First-principles data

Crystal & Space group & Functional & Result & experiment \\
\hline
rhombohedral KScS2 & R-3m & r²SCAN & V/N 23 Å^3/atom & volume 22.76 Å³/atom (292 K, diffraction) \\
rhombohedral Zr2OSe3 & R-3m & HSE06 & calculated band gap 0.9 eV & - \\
tetragonal LiPt2Al & I4/mmm & r²SCAN & magnetization M 0.0 μB per atom & - \\
Cs5PtAu3 & Cmcm & r²SCAN & V/N 42 Å^3/atom & - \\